First-principles data

According to rVV10, Ga2Se2Te (No. 166) (remark: without LO-TO splitting) has a top zone-centre optical mode of 213 cm^-1. According to r2SCAN+D3(BJ)-ATM, BaCaBO3F (No. 174) (remark: without LO-TO splitting) has a top zone-centre optical mode of 1262 cm^-1. At the PBEsol+SOC level, DyAg3Ga2 (No. 191) (remark: doubtful) shows a DOS near E_F (about ±0.2 eV) of 1.357 states/eV per atom. At the hybrid DFT (HSE06) level, Ti3Cu4Ga2 (No. 189) shows a DOS near E_F (about ±0.2 eV) of 0.363 states/eV per atom. At the sX-LDA level, AlBN2 (Pmn21) shows a computed minimum vertical band gap of 5.681 eV. At the DFT-PBEsol level, CsRb4I2Cl3 (No. 71) shows a ΔH_f of -1.8 eV per atom. According to DFT-PBEsol, Sn3Ge7 (R3m) has a wavenumber of the lowest-lying optical phonon at the Brillouin zone centre (negative if imaginary) of 29.12 cm^-1. At the PET-MAD-S 1.6 (machine-learned potential) level, IrSiSe (P21/c) (remark: without LO-TO splitting) shows a top zone-centre optical mode of 480 cm^-1. At the DFT (LDA) level, V6PdSi (Pm-3) (remark: without LO-TO splitting) shows a top zone-centre optical mode of 341 cm^-1. At the DFT (r2SCAN) level, BaMgCu2Al2 (No. 164) shows a DOS near E_F (about ±0.2 eV) of 0.422 states/eV per atom. According to EAM (force field), TaPt2 (No. 71) (at p = 6 GPa) (remark: doubtful: it relaxed to a cell whose proportions differ from the given one's by over 8%) has a mean atomic volume of 16 Å³/atom. In the lab, TaPt2 (Cmcm) at ambient pressure shows a volume of 15.90 Å³/atom (diffraction). According to MACE-MPA-0 (machine-learned potential), Ti2Cr2CN (No. 74) has a transverse wave speed c_T in a polycrystalline solid of 5.013 km s⁻¹ and a θ_D from elastic constants of 753.1 K.